At the PET-OMat-S (machine-learned potential) level, Al2 As1 B1 P2 (space group #119) shows a volume of 18 Å³/atom.

According to hybrid DFT (HSE06), Br1 F2 I1 O2 Pb4 (space group #35) has a volume of 24 Å³/atom.

According to SevenNet-l3i5 (machine-learned potential), Al2 V1 (space group #191) has a volume of 15 Å³/atom.

According to DFT (PBEsol), Sr2SeTe (space group R3m) has a volume of 45 Å³/atom.

At the DFT (PBEsol) level, Cd3Be2S4Te (space group R3m) shows a volume of 22 Å³/atom.

At the Stillinger-Weber (force field) level, Cd3Hg2SeTe4 (space group R3m) (-0.8% biaxial strain in the (10-10) plane) shows a volume of 32 Å³/atom.

At the HSE12s+SOC level, Ge3Si4C7 (space group R3m) shows a volume of 11 Å³/atom.

According to SG4, Sn5GeSi3C (space group Cm) has a volume of 24 Å³/atom.

According to DFT (PBEsol), Cd1 Pt5 (space group #12) has a volume of 15 Å³/atom.

According to DFT (r2SCAN), Al4 Nb1 Zr1 (space group #216) has a volume of 17 Å³/atom.

At the hybrid DFT (HSE06) level, Mg1 N1 Sc1 Zr2 (space group #123) (+0.8% isotropic strain within the (001) plane) shows a volume of 18 Å³/atom.

According to r²SCAN+rVV10+SOC, Pb2 S3 Se2 Zn3 (space group #160) has a volume of 25 Å³/atom.

According to PET-OMat-S (machine-learned potential), Mg4 Se3 Te1 (space group #221) (-2% isotropic strain within the (111) plane) has a volume of 22 Å³/atom.

According to DFT (PBEsol), Hf1 Ta4 Zr1 (space group #216) has a volume of 20 Å³/atom.

According to PET-MAD-S 1.6 (machine-learned potential), Si4C3Ge (space group Pmm2) has a volume of 12 Å³/atom.

According to DFT (r2SCAN), rutile SnO2 (-3% isotropic strain within the (110) plane) has a volume of 12 Å³/atom. Measurements on unstrained SnO2 (P42/mnm) find a volume of 11.92 Å³/atom (diffraction).